crystal	space group	case	functional	result	expt.
wurtzite ZnO	P63mc	-	PBEsol	elastic constant C33 216.3 GPa; elastic constant C44 35.27 GPa; Poisson's ratio (Hill average) 0.377; longitudinal speed of sound in a polycrystal 5.902 km/s; transverse speed of sound in a polycrystal 2.624 km/s; elastic Debye temperature 387.3 K	C33 = 221 GPa (hexagonal, single crystal, 293 K, ultrasonic), C44 = 42.47 GPa, Poisson's ratio = 0.35, longitudinal speed of sound = 6350 m/s, transverse speed of sound = 3 km/s, Debye temperature = 415 K
hexagonal SiGe	P-6m2, No. 187	-	PBEsol	elastic constant C33 188.5 GPa; elastic constant C44 43.49 GPa; Poisson's ratio (Hill average) 0.220; Vickers hardness (empirical estimate) 8.440 GPa; longitudinal speed of sound in a polycrystal 6.288 km/s; transverse speed of sound in a polycrystal 3.768 km/s	-
rhombohedral AlH3	R-3c, No. 167	-	PBEsol	elastic constant C33 123.0 GPa; elastic constant C44 57.14 GPa; Poisson's ratio (Hill average) 0.056; longitudinal speed of sound in a polycrystal 8.045 km/s; transverse speed of sound in a polycrystal 5.518 km/s; elastic Debye temperature 893.9 K	-
2H-AgGaO2	P63/mmc, No. 194	-	PBEsol	elastic constant C33 438.0 GPa; elastic constant C44 16.39 GPa; Poisson's ratio (Hill average) 0.357	-
ZnAl2Se4	I-4	on the lattice of CdAl2Se4	PBEsol	elastic constant C33 48.21 GPa; elastic constant C44 31.29 GPa; Poisson's ratio (Hill average) 0.205; longitudinal speed of sound in a polycrystal 3.843 km/s; transverse speed of sound in a polycrystal 2.340 km/s; elastic Debye temperature 262.2 K	-
trigonal InGaN2	P3m1, No. 156	+2.4% biaxial strain parallel to (0001)	PBEsol	elastic constant C33 265.6 GPa; elastic constant C44 63.14 GPa; energy relative to the unstrained cell 12.87 meV/atom; mean in-plane stress, positive in tension 6.630 GPa; Poisson's ratio (Hill average) 0.280; longitudinal speed of sound in a polycrystal 5.955 km/s	-
TaHfWC3	I4mm	-	PBEsol	elastic constant C33 728.5 GPa; elastic constant C44 166.2 GPa; Poisson's ratio (Hill average) 0.240; longitudinal speed of sound in a polycrystal 6.447 km/s; transverse speed of sound in a polycrystal 3.769 km/s; elastic Debye temperature 558.7 K	-
tetragonal TiMo5Pt2	P-4m2, No. 115	-	PBEsol	elastic constant C33 454.3 GPa; elastic constant C44 71.92 GPa; Poisson's ratio (Hill average) 0.336; longitudinal speed of sound in a polycrystal 5.643 km/s; transverse speed of sound in a polycrystal 2.802 km/s; elastic Debye temperature 377.5 K	-
cristobalite-type BPO4	-	+1.5% biaxial strain parallel to (001)	PBEsol	elastic constant C33 148.2 GPa; elastic constant C44 58.20 GPa; energy relative to the unstrained cell 1.066 meV/atom; mean in-plane stress, positive in tension 1.232 GPa; Poisson's ratio (Hill average) 0.100; longitudinal speed of sound in a polycrystal 6.992 km/s	-
CuScO2	R-3m	on the lattice of CuGaO2	BLYP	elastic constant C33 473.8 GPa; elastic constant C44 11.30 GPa; Poisson's ratio (Hill average) 0.396	-
trigonal SrGaSiH	P3m1, No. 156	-	PBEsol	elastic constant C33 65.76 GPa; elastic constant C44 44.43 GPa; Poisson's ratio (Hill average) 0.179; longitudinal speed of sound in a polycrystal 5.199 km/s; transverse speed of sound in a polycrystal 3.250 km/s; elastic Debye temperature 406.4 K	-
brucite (MgH2O2)	-	external pressure of 3 GPa	PBE+D3(BJ)	elastic constant C33 113.7 GPa; elastic constant C44 38.41 GPa; Poisson's ratio (Hill average) 0.222	MgH2O2 (brucite, trigonal, P-3m1) at ambient pressure: C33 = 46.3 GPa (single crystal, 300 K, Brillouin scattering), C44 = 21.7 GPa (single crystal, 300 K, Brillouin scattering)
rhombohedral InAlO3	R3m, No. 160	-	PBE	elastic constant C33 303.9 GPa; elastic constant C44 101.7 GPa; Poisson's ratio (Hill average) 0.296; longitudinal speed of sound in a polycrystal 7.289 km/s; transverse speed of sound in a polycrystal 3.921 km/s; elastic Debye temperature 581.9 K	-
wurtzite CdS	P63mc, No. 186	-	PBEsol	elastic constant C33 96.36 GPa; elastic constant C44 15.15 GPa; Poisson's ratio (Hill average) 0.372; longitudinal speed of sound in a polycrystal 4.191 km/s; transverse speed of sound in a polycrystal 1.893 km/s; elastic Debye temperature 218.5 K	C33 = 91.83 GPa (wurtzite, single crystal, 300 K, adiabatic), C44 = 15 GPa (hexagonal, class 6mm), Poisson's ratio = 0.38 (hexagonal, polycrystal, 293 K), longitudinal speed of sound = 4.24 km/s (wurtzite), transverse speed of sound = 1800 m/s (hexagonal, class 6mm, piezoelectrically stiffened shear mode v4D), Debye temperature = 215 K (from elastic constants, low-temperature limit, T = 0)
wurtzite AlN	-	-	PBEsol	elastic constant C33 357.3 GPa; elastic constant C44 110.9 GPa; Poisson's ratio (Hill average) 0.253; Vickers hardness (empirical estimate) 18.02 GPa; longitudinal speed of sound in a polycrystal 10.54 km/s; transverse speed of sound in a polycrystal 6.061 km/s	C33 = 395 GPa (hexagonal, single crystal, 298 K), C44 = 118 GPa, Poisson's ratio = 0.25 (ceramic, 298 K), Knoop hardness = 1230 kgf/mm², or 12.06 GPa (hexagonal, load 1 kgf), longitudinal speed of sound = 10.73 km/s (ceramic, sample density 3.254 g/cm3), transverse speed of sound = 6.396 km/s (single crystal, average of measured single-crystal elastic constants)
SrGaSnH	P3m1	+1.5% uniaxial strain along [0001]	PBEsol	elastic constant C33 51.67 GPa; elastic constant C44 30.48 GPa; energy relative to the unstrained cell 0.673 meV/atom; uniaxial stress, positive in tension 0.705 GPa; Poisson's ratio (Hill average) 0.196; longitudinal speed of sound in a polycrystal 4.010 km/s	-
rhombohedral GeTe	-	external pressure of 3 GPa	PBEsol	elastic constant C33 84.14 GPa; elastic constant C44 63.87 GPa; Poisson's ratio (Hill average) 0.210; longitudinal speed of sound in a polycrystal 4.225 km/s; transverse speed of sound in a polycrystal 2.560 km/s; elastic Debye temperature 289.1 K	GeTe (R3m) at ambient pressure: longitudinal speed of sound = 2.98 km/s (polycrystal, 300 K, resonant ultrasound), transverse speed of sound = 1.74 km/s (polycrystal, 300 K, resonant ultrasound); GeTe (rhombohedral, R3m) at ambient pressure: Poisson's ratio = 0.25 (ceramic, 300 K, derived from ultrasonic sound velocities); GeTe (trigonal, distorted NaCl, R3m) at ambient pressure: Debye temperature = 205 K (calorimetric, 3-D Debye fit to heat capacity, 50 K to room temperature)
hexagonal LaAg3B2	P6/mmm, No. 191	-	r²SCAN	elastic constant C33 148.8 GPa; elastic constant C44 67.34 GPa; Poisson's ratio (Hill average) 0.311; longitudinal speed of sound in a polycrystal 4.680 km/s; transverse speed of sound in a polycrystal 2.449 km/s; elastic Debye temperature 323.4 K	-
trigonal Al3N2P	P3m1, No. 156	-	PBEsol	elastic constant C33 314.1 GPa; elastic constant C44 47.64 GPa; Drude plasma energy (along c) 2.438 eV; resistivity times mean free path, ρλ (mean over directions) 32.82 10⁻¹⁶ Ω m²; resistivity times mean free path, ρλ (in the basal plane) 27.70 10⁻¹⁶ Ω m²; Poisson's ratio (Hill average) 0.302	-
trigonal SrAlSiH	P3m1, No. 156	-	PBEsol	elastic constant C33 59.62 GPa; elastic constant C44 45.25 GPa; Poisson's ratio (Hill average) 0.185; longitudinal speed of sound in a polycrystal 5.898 km/s; transverse speed of sound in a polycrystal 3.666 km/s; elastic Debye temperature 456.3 K	-
tetragonal ScB2C2	P4/mbm, No. 127	-	PBEsol	elastic constant C33 251.5 GPa; elastic constant C44 65.25 GPa; Poisson's ratio (Hill average) 0.248; longitudinal speed of sound in a polycrystal 10.21 km/s; transverse speed of sound in a polycrystal 5.906 km/s; elastic Debye temperature 942.0 K	-
hexagonal WC	P-6m2, No. 187	-	PBEsol	elastic constant C33 988.0 GPa; elastic constant C44 320.9 GPa; Poisson's ratio (Hill average) 0.210; longitudinal speed of sound in a polycrystal 7.143 km/s; transverse speed of sound in a polycrystal 4.328 km/s; elastic Debye temperature 654.2 K	C33 = 972 GPa (single crystal), C44 = 328 GPa (single crystal, ultrasonic pulse-echo), Poisson's ratio = 0.194, longitudinal speed of sound = 7.18 km/s (ceramic, 98.5% dense, sound velocity measurement), transverse speed of sound = 4.4 km/s (ceramic, 98.5% dense, sound velocity measurement), Debye temperature = 621 K (calorimetric, per gram-atom basis, average or preferred value, low-temperature heat capacity)
rhombohedral CdZnSe2	R3m, No. 160	-	PBEsol	elastic constant C33 102.5 GPa; elastic constant C44 17.59 GPa; Poisson's ratio (Hill average) 0.341; longitudinal speed of sound in a polycrystal 3.899 km/s; transverse speed of sound in a polycrystal 1.914 km/s; elastic Debye temperature 218.2 K	-
tetragonal B2NP	P-4m2, No. 115	-	PBEsol	elastic constant C33 504.7 GPa; elastic constant C44 248.0 GPa; Poisson's ratio (Hill average) 0.146; Vickers hardness (empirical estimate) 32.39 GPa; longitudinal speed of sound in a polycrystal 12.69 km/s; transverse speed of sound in a polycrystal 8.172 km/s	-